DFT results

| Crystal | Symmetry | Method | ε∞ (r2SCAN) | measured |
|---|---|---|---|---|
| matlockite (lead chlorofluoride) | - | r2SCAN | 4.34 | - |
| ZnBeS2 | Pna21, #33 | r2SCAN | 5.23 | - |
| rhombohedral perovskite lanthanum aluminate | - | r2SCAN | 4.41 | electronic permittivity 4.51 (perovskite, single crystal, FTIR reflectivity with factorized TO-LO fit) |
| AlOCl (aluminum oxychloride) | Pmmn, #59 | r2SCAN | 2.93 | - |
| Tl2CdCl4 | C2/c, #15 | r2SCAN | 3.94 | - |
| ScOF (scandium oxyfluoride) | Pca21, #29 | r2SCAN | 3.57 | - |
| NbOCl2 (niobium oxide dichloride) | C2, #5 | r2SCAN | 4.85 | - |
| KAlMo2O8 (potassium aluminum molybdate) | P-3m1, #164 | r2SCAN | 2.95 | - |
| Zr(HPO3)2 (zirconium phosphite) | P-3, #147 | r2SCAN | 3.03 | - |
| CaIn2O4 (calcium indate) | Fd-3m, #227 | r2SCAN | 3.72 | - |
| CaAl2ThO6 | P21/m, #11 | r2SCAN | 4.02 | - |
| RbMoO2(AsO4) | Fddd, #70 | r2SCAN | 3.15 | - |
| C5H3O4 | P21/c, #14 | r2SCAN | 2.21 | - |
| SrBr2·2H2O | C2/c, #15 | r2SCAN | 3.01 | - |
| PbO2 (lead dioxide) | P-3m1, #164 | r2SCAN | 6.36 | PbO2 (rutile type, P42/mnm): electronic permittivity 6.76 (from n squared) |
| Tl3BiO3 | Cm, #8 | r2SCAN | 6.77 | - |
| Mg7(HPO4)4(PO4)2 | P-1 | r2SCAN | 2.56 | - |
| CuBeGaCl6 | Cc | r2SCAN | 2.35 | - |
| YAlO3 (yttrium orthoaluminate) | Pnma, #62 | r2SCAN | 3.85 | electronic permittivity 3.677 (orthorhombic distorted perovskite (Pbnm), single crystal, along a, 300 K, spectroscopic ellipsometry) |
| SrAl2Se4 | Cccm | r2SCAN | 4.89 | - |
| tetragonal BiOI | P4/nmm | r2SCAN | 6.86 | - |
| carbon dioxide phase I | - | r2SCAN | 1.94 | - |
| LiBr·H2O | Cmcm | r2SCAN | 2.80 | - |
| CaSnN2 | R-3m, #166 | r2SCAN | 6.68 | - |